{"formula": "orthorhombic WMoS2Se2", "sg": "Pmc21", "case": "atomically thin sheet, 2-layer slab", "xc": "r²SCAN+D3(BJ)", "cleavage energy [J/m2]": 0.5}
{"formula": "monoclinic Nb5WCN5", "sg": "Cm", "xc": "r²SCAN+D3(BJ)", "DOS near EF (about ±0.4 eV) [states/eV per atom]": 0.200}
{"formula": "IrPTe", "sg": "P213", "case": "(001) surface, 6.0 Å film", "xc": "HSE06", "specific surface energy [J/m2]": 1.2}
{"formula": "YPo", "sg": "Fm-3m", "experiment": "volume = 30.53 Å³/atom (diffraction)", "xc": "r²SCAN", "atomic volume [Å³ per atom]": 32}
{"formula": "ZrTa2Ir2Ga2", "sg": "R-3m", "case": "(10-11) surface, 11.1 Å film", "xc": "PET-OMat-S (machine-learned potential)", "specific surface energy [J/m2]": 1.9}
{"formula": "cubic ordered Al0.25In0.75N", "sg": "Pm-3m", "xc": "HSE06", "volumetric mass density [g/cc]": 7.636, "mean distance to the closest neighbouring atom [angstrom]": 2.265, "lattice parameter a [angstrom]": 4.530, "mean separation ⟨d⟩ between indium and its 6 closest neighbors [angstrom]": 2.265, "mean separation ⟨d⟩ between aluminum and its 6 closest neighbors [angstrom]": 2.265}
{"formula": "orthorhombic K2FeC4O4", "sg": "Fddd", "case": "Re(Fe) defect, 1 in every 4 substituted", "xc": "mBEEF", "total magnetization of the cell [μ_B]": 1, "largest single-site spin moment (m_max) [μ_B]": 0.153}
{"formula": "(11-20)-oriented rhombohedral TaMo6 surface", "sg": "R-3", "case": "17.6-Å-thick slab", "xc": "HSE06", "electron work function [eV]": 4.2}
{"formula": "Rh2Zn4GeSi", "sg": "P-6m2", "xc": "optB88-vdW", "remark": "doubtful: it includes the strain energy of another functional's geometry", "E_f [eV atom⁻¹]": -0.3}
{"formula": "Ba3Ti2SnO9", "sg": "Cmm2", "case": "neutral Ti vacancy, 30-atom cell", "xc": "HSE06", "calculated largest Eg near the Fermi energy [eV]": 2.376, "calculated HOMO-LUMO energy gap ΔEHL [eV]": 1.204, "total magnetization of the cell [μ_B]": 4, "largest single-site spin moment (m_max) [μ_B]": 0.763}
{"formula": "(100)-oriented tetragonal PtNi2Cu5 surface", "sg": "I4/mmm", "case": "7.2-Å-thick slab", "xc": "PBEsol", "specific surface energy [J/m2]": 2.1}
{"formula": "monoclinic In3Ga6As8Te", "sg": "Cm", "case": "middle pair", "xc": "HSE06", "remark": "doubtful: it includes the strain energy of another functional's geometry", "pair binding energy (negative = bound) [eV]": 0.122}
{"formula": "Ba2CaTeO6", "sg": "Fm-3m", "case": "(110) surface, 5.9 Å film", "xc": "HSE06", "calculated Eg^dir [eV]": 3.519}
{"formula": "rhombohedral Na3LaCl6", "sg": "R-3", "case": "V(Na) (q = 0) defect (site 1 of 2), relative to the pure elements, supercell of 30 atoms", "xc": "PBEsol", "formation energy [eV]": 5.1}
{"formula": "hexagonal YPt2Ni3", "sg": "P6/mmm", "xc": "HISS", "DOS near EF (about ±0.4 eV) [states/eV per atom]": 0.357}
{"formula": "(100)-oriented tetragonal NpOSe surface", "sg": "P4/nmm", "case": "3.8-Å-thick slab", "xc": "SOGGA", "largest single-site spin moment (m_max) [μ_B]": 3.205}
{"formula": "rhombohedral ZnInAsTe", "sg": "R3m", "xc": "r²SCAN+rVV10", "E_f [eV atom⁻¹]": -0.4}
{"formula": "monoclinic ordered HgSe0.25S0.75", "sg": "Pm", "xc": "rev-vdW-DF2", "calculated electronic band gap [eV]": 1.0}
{"formula": "(100)-oriented tetragonal Na2CdTiO4 surface", "sg": "I-4", "case": "12.7-Å-thick slab", "xc": "r²SCAN+D3(BJ)-ATM", "calculated Eg^dir [eV]": 2.858}
{"formula": "orthorhombic Ga2GeO5", "sg": "Pnnm", "case": "Be(Ge) defect, 1 in every 4 substituted", "xc": "r²SCAN", "total magnetization of the cell [μ_B]": 2, "largest single-site spin moment (m_max) [μ_B]": 0.734}
{"formula": "tetragonal CaRuFeSi2", "sg": "I-4m2", "case": "Mo(Fe) defect, 1 in every 5 substituted", "xc": "TM", "DOS near EF (about ±0.4 eV) [states/eV per atom]": 0.764}
{"formula": "orthorhombic AgSn4", "sg": "Ccce", "xc": "r²SCAN", "DOS near EF (about ±0.4 eV) [states/eV per atom]": 0.410}
{"formula": "alpha-La2WO6", "experiment": "a = 16.555, b = 8.886, c = 5.521 Å (298 K, diffraction, on the paper's own axes)", "xc": "HSE06", "lattice parameter a [angstrom]": 16.55, "cell length b [angstrom]": 8.867, "lattice constant c [angstrom]": 5.517, "volumetric mass density [g/cc]": 6.863, "mean distance to the closest neighbouring atom [angstrom]": 2.018, "minimum atomic pair distance r_min [angstrom]": 1.761}
{"formula": "TaNb2Ru5", "sg": "Pbam", "case": "Zr substituting for Ta, 1 in 4", "xc": "PBEsol", "energy of substitution [eV]": 0.2}
{"formula": "ScCu4Al", "sg": "F-43m", "case": "Ge substituting for Al, 1 in 4", "xc": "r²SCAN+SOC", "DOS near EF (about ±0.4 eV) [states/eV per atom]": 0.269}
{"formula": "tetragonal BeZnGe2As4", "sg": "I-4", "xc": "r²SCAN", "mh* (harmonic average over directions) [m_e]": 0.158, "Hill shear modulus [GPa]": 50.81, "VRH-averaged elastic modulus E [GPa]": 124.2, "second-order elastic constant C11 [GPa]": 122.2, "second-order elastic constant C12 [GPa]": 50.62, "second-order elastic constant C13 [GPa]": 50.27}
{"formula": "RuPtNiAl3", "sg": "P4mm", "case": "(110) surface, 8.6 Å film", "xc": "HSE06", "remark": "doubtful: it includes the strain energy of another functional's geometry", "specific surface energy [J/m2]": 1.8}
{"formula": "Mg2La2BiSbO", "sg": "Cmcm", "xc": "TM", "remark": "doubtful: it includes the strain energy of another functional's geometry", "alloy formation enthalpy from the I4/mmm parent compounds Mg2La2Sb2O and Mg2La2Bi2O [meV atom⁻¹]": 2.572}
{"formula": "tetragonal Sc2InAlC", "sg": "P4/mmm", "case": "Zn(In) defect, 25% Zn substitution", "xc": "LDA (VWN)", "DOS near EF (about ±0.4 eV) [states/eV per atom]": 0.371}
{"formula": "(11-20)-oriented hexagonal ScCuIn surface", "sg": "P63/mmc", "case": "4.5-Å-thick slab", "xc": "PBEsol", "specific surface energy [J/m2]": 1.4}
{"formula": "monoclinic ordered MoS1.5Te0.5", "sg": "C2/m", "case": "Mo(Te) (q = 0) defect, relative to the pure elements, supercell of 24 atoms", "xc": "r²SCAN", "remark": "doubtful: it includes the strain energy of another functional's geometry", "formation energy [eV]": 3.9}
{"formula": "(001)-oriented triclinic VGa2Al8 surface", "sg": "P-1", "case": "20.8-Å-thick slab", "xc": "PBEsol", "electron work function [eV]": 4.3}